When CsYCdI6 (space group P312) is calculated with vdW-DF3-opt2 (remark: doubtful: it relaxed to a cell whose proportions differ from the given one's by over 8%), the computed smallest direct gap is 2.255 eV.
We ran HSE06 on GaB2As2Sb (space group P3m1, trigonal) and found that its computed smallest direct gap is 1.002 eV, its hole mass (harmonic mean over directions) is 0.194 m_e, its shear modulus (Hill average) is 76.63 GPa, its Young's modulus (Hill average) is 182.8 GPa, its elastic constant C11 is 204.7 GPa and its elastic constant C12 is 43.56 GPa.
When SrSb2SnO6 (space group R3, rhombohedral) (+4.5% strain along [0001], no Poisson relaxation) is calculated with evGW@r2SCAN, the computed smallest direct gap is 5.521 eV.
We ran DD-RSH-CAM+SOC on LaNaOSe (space group P4/nmm, tetragonal) and found that its computed smallest direct gap is 4.176 eV.
We ran LDA+U on lithium orthovanadate (space group P-43m, cubic) and found that its computed smallest direct gap is 3.940 eV. Measurements on Li3VO4 (Pmn21) find an optical gap of 3.87 eV (single crystal, UV-visible transmission edge).
When Cd2HgSe2Te (space group P3m1, trigonal) is calculated with r2SCAN+D3(BJ) (remark: doubtful: the gap is so narrow that the bands may be crossed or inverted), the computed smallest direct gap is 0.022 eV.
We ran optB88-vdW on HfZrS4 (space group P2/m) (-2% uniaxial strain along [010]) and found that its computed smallest direct gap is 0.917 eV.
We ran PBE0 on Li2BaTe2 (space group P-3m1, trigonal) and found that its computed smallest direct gap is 3.750 eV.
When SnSi5 (space group I-4m2) is calculated with revPBE0, the computed smallest direct gap is 1.609 eV.
We ran PBEsol on Ba2PbSnSe3S (space group Pm, monoclinic) (+2% strain along [001], no Poisson relaxation) and found that its computed smallest direct gap is 1.210 eV.
When stannite Cu2CdSiTe4 (space group I-42m, tetragonal) (uniaxial strain ∥ [100]: -3%) is calculated with sX-LDA, the computed smallest direct gap is 1.247 eV.
When NaRb2TlBr6 (space group R-3, rhombohedral) (in the NaRb2TlCl6 lattice) is calculated with DD-PBE0, the computed smallest direct gap is 3.451 eV.